[DFT (PBEsol)] GeTiO3, Bi atom occupying a Ge lattice site in a sheet, sublattice concentration 1/6 (remark: doubtful): ionisation energy = 3.27 eV
[MS2] zinc-blende GaP (space group F-43m), (110) surface, 17.3 Å film: ionisation energy = 5.57 eV [experiment: ionisation energy = 5.95 eV ((110) face)]
[RPBE] BN, isolated sheet: ionisation energy = 5.72 eV
[DFT (PBEsol)] (11-20)-oriented ScAlO3 surface (space group R3c, no. 161), 7.6 Å thick film: ionisation energy = 6.60 eV
[rev-vdW-DF2] LiMgN, (101)-cut slab, roughly 12 Å in thickness, outermost Li sites occupied by Ag: ionisation energy = 3.41 eV
[PBEsol+D3(BJ)] (010)-oriented ordered Ge0.5Si0.5O2 surface (space group Cmmm, no. 65), 15.3 Å thick film: ionisation energy = 7.70 eV
[HSE06 hybrid DFT] AgGaNBr (space group R3m), (11-20) surface, 6.7 Å film: ionisation energy = 6.42 eV
[PBE+D3(BJ)] MoSSe (space group P-3m1, no. 164), isolated sheet, number of layers: 4: ionisation energy = 5.31 eV